Q: What does LAK give for RbKBr2 (space group Fm-3m)?
A: The theoretical direct band gap is 5.125 eV.

Q: What does evGW@r²SCAN give for Al$_{3}$GaIn$_{2}$As$_{6}$ (space group C222, orthorhombic)?
A: The theoretical direct band gap is 1.836 eV.

Q: What does TASK give for Sc$_{2}$S$_{2}$Se (space group Immm, orthorhombic)?
A: The theoretical direct band gap is 2.390 eV.

Task: estimate the r²SCAN0 result for CdSr$_{2}$TeO$_{6}$ (space group Fm$\bar{3}$m, cubic).
Answer: theoretical direct band gap 4.508 eV
In experiments on CdSr2TeO6 (P21/c), the band gap is 3.8 eV (powder, diffuse reflectance).

Q: What does DD-RSH-CAM give for InSnF5 (space group Immm) (-0.75% biaxial strain in the (001) plane)?
A: The theoretical direct band gap is 5.756 eV.

Task: estimate the HSE06+D3(BJ) result for γ-InSe (space group R3m) (at 4 GPa).
Answer: theoretical direct band gap 1.299 eV
Experiment gives InSe (rhombohedral, R3m) at ambient pressure a smallest direct gap of 1.35 eV.

Task: estimate the HSE06+D3 result for C$_{2}$INO (space group P$\bar{1}$, triclinic).
Answer: theoretical direct band gap 3.539 eV

Q: What does DFT (PBEsol) give for HgCd$_{6}$Te$_{7}$ (space group R3m, rhombohedral)?
A: The theoretical direct band gap is 0.275 eV.

Q: What does HSE06 hybrid DFT give for TlNaCu2Se2 (space group P-3m1)?
A: The theoretical direct band gap is 1.174 eV.

Q: What does HSE06 hybrid DFT give for KSe (space group P6$_{3}$/mmc, hexagonal)?
A: The theoretical direct band gap is 1.934 eV.

Q: What does HSE06 hybrid DFT give for CuAgZnGeS4 (space group I-4)?
A: The theoretical direct band gap is 1.608 eV.

Task: estimate the DFT-LDA result for MgB2C2 (space group Pnnm) (+5.4% shear strain between [010] and [001]).
Answer: theoretical direct band gap 1.659 eV

Task: estimate the r²SCAN+SOC result for elpasolite LuNaCs$_{2}$F$_{6}$.
Answer: theoretical direct band gap 6.387 eV

Task: estimate the DFT (PBEsol) result for Li5PS (space group P4/mmm).
Answer: theoretical direct band gap 2.007 eV

Q: What does HSE06+D3(BJ) give for In2GaTeSe2 (space group P3m1) (+1.6% uniaxial strain along [11-20], other dimensions held)?
A: The theoretical direct band gap is 0.705 eV.

Task: estimate the HSE06+D3 result for Sb$_{2}$Se$_{2}$Te (space group R$\bar{3}$m, rhombohedral).
Answer: theoretical direct band gap 0.922 eV

Task: estimate the HSE06 hybrid DFT result for AlMg$_{2}$NaS$_{4}$ (space group I$\bar{4}$2m, tetragonal).
Answer: theoretical direct band gap 4.537 eV

Task: estimate the vdW-DF3-opt1 result for HgCl2 (space group P3m1).
Answer: theoretical direct band gap 1.929 eV
Measurements on HgCl2 (Pnma) find a band gap of 4.4 eV.

Task: estimate the mTASK result for Ba2Zn2Sb2O (space group P63/mmc) (on the lattice of Sr2Zn2Sb2O).
Answer: theoretical direct band gap 1.712 eV

Task: estimate the r2SCAN meta-GGA result for ScBaSiF (space group P4/nmm, tetragonal) ((100) plane strained biaxially by -1.5%).
Answer: theoretical direct band gap 0.800 eV

Task: estimate the DD-RSH-CAM result for CdCaOTe (space group P6$_{3}$mc, hexagonal).
Answer: theoretical direct band gap 1.781 eV

Task: estimate the HSE06 hybrid DFT result for AlN (space group Fm-3m).
Answer: theoretical direct band gap 7.352 eV
When AlN (F-43m) is measured, the smallest direct gap is 5.93 eV (film, spectroscopic ellipsometry).

Task: estimate the HSE06+D3(BJ) result for Ti$_{2}$ZrS$_{3}$Se$_{3}$ (space group P3m1, trigonal) (keeping the ZrSn$_{2}$S$_{3}$Se$_{3}$ lattice).
Answer: theoretical direct band gap 0.783 eV

Task: estimate the HSE06 hybrid DFT result for PbTiSr$_{2}$O$_{6}$ (space group Fm$\bar{3}$m, cubic) (keeping the Ba$_{2}$TiPbO$_{6}$ lattice).
Answer: theoretical direct band gap 2.961 eV

Task: estimate the HSE06 hybrid DFT result for GaIn$_{2}$P$_{3}$ (space group P3m1, trigonal) ((0001) plane strained biaxially by -1.5%).
Answer: theoretical direct band gap 1.484 eV

Task: estimate the DFT (PBEsol) result for ordered Mg$_{0.75}$Cd$_{0.25}$O (space group P$\bar{6}$m2, hexagonal).
Answer: theoretical direct band gap 1.568 eV

Q: What does Hartree-Fock give for Mg$_{3}$Cd$_{2}$S$_{3}$Se$_{2}$ (space group R3m, rhombohedral)?
A: The theoretical direct band gap is 8.318 eV.

Task: estimate the DFT (PBEsol) result for α-GeTe (space group R3m) (-0.8% biaxial strain in the (10-10) plane).
Answer: theoretical direct band gap 0.436 eV

Q: What does HISS+SOC give for W4S5Se3 (space group P3m1)?
A: The theoretical direct band gap is 0.684 eV.

Q: What does DFT-LDA give for CdNaKSe$_{2}$ (space group I$\bar{4}$m2, tetragonal)?
A: The theoretical direct band gap is 0.854 eV.

Task: estimate the DFT (PBEsol) result for GaLiSe$_{2}$ (space group P$\bar{4}$m2, tetragonal).
Answer: theoretical direct band gap 1.290 eV
Experimentally, GaLiSe2 (Pna21) has a band gap of 3.57 eV.

Task: estimate the DFT-LDA result for AgScSe$_{2}$ (space group P3m1, trigonal).
Answer: theoretical direct band gap 1.323 eV